DFT results

formula  symmetry  case  functional  remark  result  observed
hexagonal Al2TeSe  P-6m2  -  LDA  -  directionally averaged hole effective mass (harmonic mean) 0.293 mₑ; GH 17.33 GPa; E_Hill 43.65 GPa; c11 83.61 GPa; c12 22.88 GPa  -
half-Heusler PtMnSb  -  -  LDA  -  degree of spin polarisation around EF 77.98 %; highest spin moment of any atom 3.642 Bohr magnetons  ordered moment 4.02 μB (half-Heusler, for Mn, spin moment only, XMCD sum rules)
rutile NiF2  -  +1.6% equibiaxial strain in (001)  PET-OMat-S (machine-learned potential)  -  strain energy 3.063 meV atom⁻¹; mean biaxial stress (tension positive) 2.609 GPa  -
GeSi9  Cm  -2% uniaxial strain along [010]  LAK  -  calculated lowest direct band-gap energy E_dir 1.397 eV  -
rhombohedral V2O3  -  -1% [1-100] uniaxial strain  PBE  -  calculated band gap Eg 0.00 eV  unstrained V2O3 (monoclinic, antiferromagnetic insulator, C2/c): band gap 0.75 eV (single crystal, optical conductivity)
trigonal ReTaS3Se  P3m1  -  LDA  doubtful: it includes the strain energy of another functional's geometry  formation energy from the elements -0.80 eV atom⁻¹  -
monoclinic RuZrSr2O6  C2/m  -  MACE-MPA-0 (machine-learned potential)  -  GH 54.36 GPa; E_Hill 145.9 GPa  -
tetragonal RuTiSr2O6  I4/m  +1% (001) biaxial strain, out-of-plane dimension fixed  PBE  -  mean nearest-neighbour (NN) spacing 2.126 angstrom; shortest O nearest-neighbour distance 1.967 angstrom; d_max from O to its first coordination shell 2.004 angstrom  -
L10 CoPt  P4/mmm  -  SCAN  not the ground state; doubtful: the run may have ended in a false, metastable or unconverged electronic or spin state  density of states within about 0.4 eV of the Fermi energy 0.861 states/eV per atom; highest spin moment of any atom 2.032 Bohr magnetons  ordered moment 1.7 μB (for Co, on a powder)
trigonal Al2AsP  P3m1  -  HSEsol  -  calculated lowest direct band-gap energy E_dir 2.585 eV  -
CsCl-type PdMg  Pm-3m  -  PBE  -  density of states within about 0.2 eV of the Fermi energy 0.430 states/eV per atom; direction-averaged ωp 7.534 eV; bulk resistivity × MFP, directional mean 8.152 10⁻¹⁶ Ω m²  -
rhombohedral HfFe2PbO6  R32  lattice parameters set to BaFe2HfO6 values  revTPSS  -  density of states within about 0.2 eV of the Fermi energy 0.555 states/eV per atom; degree of spin polarisation around EF -41.20 %; highest spin moment of any atom 2.955 Bohr magnetons  -
tetragonal TiAl2SrO6  P4/mmm  -  PBEsol0  -  calculated band gap Eg 1.92 eV  -
cubic NaGeI3  -  -  TPSS  -  cell volume per atom 39.9 Å3/atom  -
trigonal Sn2Ti2S7Se  P3m1  -1.6% [1-100] uniaxial strain  PBE+D3(BJ)  -  cell volume per atom 20.8 Å3/atom  -
NbSSe  -  2D sheet  PBE  without LO-TO splitting  highest optical phonon frequency at Γ 360 cm⁻¹  -